Formula	Symmetry	Case	Functional	Remark	Result	lab value
Fe₂Co	Cmmm	-	PBEsol+DMFT	-	largest paramagnetic-state d-shell local moment at long times 2.150 Bohr magnetons; highest instantaneous on-site magnetic moment of the d electrons 2.524 Bohr magnetons	-
Ag₂ScBO₄	I4̄	+1.2% [100]/[001] shear strain	DFT-PBEsol	-	strain energy per atom 0.021 meV atom⁻¹; stress in shear 0.057 GPa	-
ordered Si₀.₅Ge₀.₂₅Sn₀.₂₅	R3m	under biaxial strain of +0.8% in the (0001) plane	r2SCAN-L	-	strain energy per atom 0.824 meV atom⁻¹; average in-plane normal stress (+ tensile, − compressive) 1.218 GPa	-
Ta6MoW3	Amm2	-	DFT-HSE06	-	lowest zone-centre optic mode frequency (negative when imaginary) 63.59 cm^-1	-
bismuth oxyselenide (Bi₂O₂Se)	I4/mmm	-	rMS-RPBEl	-	average volume per atom 18.9 Å^3/atom	volume 18.49 Å³/atom (diffraction)
ScAl₂Si	I4/mmm	-	DFT (LDA)	-	electronic DOS in a window of about ±0.2 eV centered on the Fermi energy 0.300 states/eV per atom; mean Fermi velocity ⟨v_F⟩ 7.336 10⁵ m/s	-
Ni2CuIn3	Cmmm	-	MACE-MPA-0 (machine-learned potential)	-	compression modulus 87 GPa	-
TaTi₃Si₂Ge₂	Pm	-	rMS-RPBEl	doubtful: it includes the strain energy of another functional's geometry	formation energy from the elements -0.57 eV per atom	-